Simulation summary

[r2SCAN] ZnAl₂SiN₄ (Cm, No. 8): G = 130 GPa, elastic modulus (E) = 324 GPa
[r2SCAN+U] Rb2CuGaF6 (Fm-3m), no spin: density = 4.83 g/cm3
[r2SCAN] Y5Ni10Al2 (Cm), interstitial He (remark: in a cell of 17 atoms): E_bind (single He interstitial) = -1.04 eV, lattice volume expansion due to a single helium interstitial = 2.8 Å³
[a calculation of effective masses (r2SCAN on HSE06's structure, without spin-orbit coupling)] SrO₂ (strontium peroxide) (I4/mmm, No. 139): electron DOS mass = 0.71 mₑ, density of states effective mass of holes m_dh = 6.13 mₑ, avg. m_h* = 2.74 mₑ, closest approach in energy of the next band to the lowest conduction band in the vicinity of the CBM = 0.70 eV, lightest principal electron mass = 0.46 mₑ, heaviest principal electron mass = 1.73 mₑ
[LDA] (121)-oriented Lu₂Sc₄WN₈ surface (C2/m, No. 12) (remark: may be polar): surface energy γ = 2.16 J/m2
[r2SCAN+rVV10] MgCdSeS (P3m1): G = 17 GPa, elastic modulus (E) = 45 GPa
[r2SCAN] (111)-oriented LiIrGa₂ surface (Fm3̄m, No. 225) (remark: on (111), nearest to Li): DFT-r2SCAN reaction barrier for H₂ dissociation starting from the free molecule and clean surface = 0.63 eV, r²SCAN barrier height ΔE‡ for dissociating adsorbed H₂ = 0.72 eV, r2SCAN transition-state energy for H₂ dissociation = 0.63 eV
[HSE06] Na₂PdSnSe₄ (I4/mcm, No. 140): calculated E_g = 1.79 eV
[r2SCAN+rVV10] ZrTiO₄ (zirconium titanate) (P2/c, No. 13): bulk modulus = 194 GPa [measured: ZrTiO4 (columbite-type (alpha-PbO2), disordered cations, Pbcn): bulk modulus 144 GPa (ceramic, 300 K, high-pressure x-ray diffraction)]
[RPBE] (101̄1)-oriented Ca₃Pd₂ surface (R3̄, No. 148): E_ads(N) from RPBE = 0.13 eV
[r2SCAN] Ti₂TaZnC₂ (P6₃/mmc, No. 194): G = 106 GPa, elastic modulus (E) = 262 GPa
[r2SCAN+rVV10] HgBe2Te3 (Cc): G = 29 GPa, elastic modulus (E) = 74 GPa
[RPBE] (001)-oriented Cu₂Fe₃S₁₀ surface (P1, No. 1): DFT-RPBE COOH adsorption energy = -0.12 eV, DFT-RPBE HCOO adsorption energy = -0.30 eV, RPBE adsorption energy difference (COOH minus HCOO) = 0.17 eV
[HSE06] Zr4Se3S5 (R3m): calculated E_g = 0.84 eV
[HSE06] GaAlN₂ (P3m1, No. 156): atomic volume = 10.9 Å^3/atom
[r2SCAN+rVV10] (1̄11)-oriented CaYSi₂Te₆ surface (P1̄, No. 2): surface energy γ = 0.36 J/m2
[r2SCAN] LiMoN₂ (P6₃/mmc, No. 194): density = 5.72 g/cm3, formation energy ΔE_cp relative to the most competing phases = 98 meV per atom, cohesive energy E_c = 4.84 eV atom⁻¹, density of states at the Fermi level = 0.54 per eV per atom
[r2SCAN+rVV10] CsRbSnGeI₄Br₂ (P2₁, No. 4): density = 4.38 g/cm3, formation energy ΔE_cp relative to the most competing phases = 20 meV per atom, cohesive energy E_c = 2.86 eV atom⁻¹
[r2SCAN+U+rVV10] CuReO₄ (copper(I) perrhenate) (I4₁/a, No. 88), (116) face: surface energy γ = 0.33 J/m2
[HSE06] InSe (indium monoselenide) (Pnnm, No. 58): magnetic moment per atom = 0.00 μB/atom
[HSE06] delafossite CuAlO2 (R-3m): calculated E_g = 3.49 eV
[r2SCAN+U] Mg3NiO4 (Cmmm): ΔH_f = -2.60 eV atom⁻¹
[r2SCAN] Nb4MnGaSi2 (I4/mcm): mean formation energy of a set of vacancies = 2.38 eV
[r2SCAN] TaV₃C (Pnma, No. 62): density = 9.47 g/cm3, formation energy ΔE_cp relative to the most competing phases = 41 meV per atom, cohesive energy E_c = 6.29 eV atom⁻¹, density of states at the Fermi level = 0.55 per eV per atom
[HSE06] MgAl₃₀O₄₅ (R3, No. 146): calculated minimum vertical gap between the valence and conduction bands = 4.38 eV
[r2SCAN+rVV10] Cd2Sb2Se3S2 (R3m): magnetic moment per atom = 0.00 μB/atom
[r2SCAN] CaRe₈Ru₄₇ (P6̄m2, No. 187): ΔH_f = 0.00 eV atom⁻¹
[r2SCAN] Li₃₁CmPO₈Cl₁₅ (P4mm, No. 99): atomic volume = 13.8 Å^3/atom
[r2SCAN] Co2MnN3 (I-4m2): ΔH_f = -0.11 eV atom⁻¹
[PBEsol] NaSr₆O₆(O₂) (P2₁/m, No. 11): ΔH_f = -2.39 eV atom⁻¹
[r2SCAN+rVV10] LiCaYMg₃N₄ (Pc, No. 7): atomic volume = 12.5 Å^3/atom
[r2SCAN] (112̄0)-oriented LiSiB surface (P6₃mc, No. 186): surface energy γ = 1.46 J/m2